First-principles data

[r2SCAN+rVV10] Cr2SiO8 [No. 147]: ρ = 3.17 g/cc, energy above the convex hull of competing phases = 79 meV atom⁻¹, cohesive energy (E_coh) = 5.18 eV per atom
[r²SCAN] Y16RuW7O48 [P1]: ρ = 6.36 g/cc, energy above the convex hull of competing phases = 20 meV atom⁻¹, cohesive energy (E_coh) = 6.89 eV per atom
[r2SCAN+rVV10] CdAlAsSe [No. 160]: formation energy = -0.66 eV per atom
[HSE06] RbCaAs [No. 129]: computed smallest valence-to-conduction band separation at the same k-point = 2.32 eV
[r²SCAN] CoTh3Te2 [No. 12], (021) surface, ISPIN = 1: surface energy σ = 0.95 J m-2
[r2SCAN, against HSE06's band edges] Cu2ZnIn2S5 [No. 8], substitutional nickel on the indium site: acceptor level position above Ev = 0.45 eV, depth ΔE of the deepest defect level from the closer of Ec and Ev = 0.45 eV, defect-related photoluminescence (PL) peak energy = 0.40 eV, classical capture barrier = 0.13 eV
[r2SCAN+rVV10] NaSr3NbO6 [No. 167]: shear elastic modulus = 59 GPa, elastic modulus = 149 GPa
[r2SCAN+U+rVV10] alpha-MnMoO4-type chromium orthovanadate: bulk modulus = 167 GPa [measured: CrVO4 (CrVO4-type, Cmcm): bulk modulus 63 GPa]
[r2SCAN+rVV10] BeAl2O4 [Pnma]: bulk modulus = 239 GPa [measured: bulk modulus 240 GPa (chrysoberyl, single crystal, 298 K, adiabatic)]
[r2SCANh] bunsenite (nickel(II) oxide): computed Eg = 4.02 eV [measured: band gap 4.3 eV (rocksalt (cubic))]
[r2SCAN+rVV10] SrBeSbH [No. 129]: formation energy = -0.57 eV per atom
[HSE06] PdIn26N27 [F-43m]: formation energy = 0.16 eV per atom
[r²SCAN] Zr5CuSb3 [P63/mcm], (21-30) surface: work function φ = 3.99 eV
[r²SCAN] PtAg2 [No. 164]: volume = 16.3 Å^3/atom
[r²SCAN] CuZr3(P2O7)4 [No. 1], (010) surface: surface energy σ = 0.63 J m-2
[r2SCAN for the defects, against the other code's G0W0 band edges] forsterite (magnesium orthosilicate) [No. 62]: p-type limit of EF − EV(G0W0) = 1.97 eV, depth of the n-type pinning level below the G₀W₀ quasiparticle CBM = 1.17 eV